First-principles data

At the BLYP, Reuss's bound, as under hydrostatic pressure level, NaSi3BO8 in P-1 shows a bulk modulus K of 61 GPa. Measurements on it find a bulk modulus of 69.8 GPa (triclinic feldspar, B ordered in T1o, single crystal, 300 K, high-pressure single-crystal X-ray diffraction). At the r2SCAN+rVV10 level, α-NiS shows a bulk modulus K of 117 GPa. Experiment gives it a bulk modulus of 156 GPa (NiAs type, isothermal, powder XRD).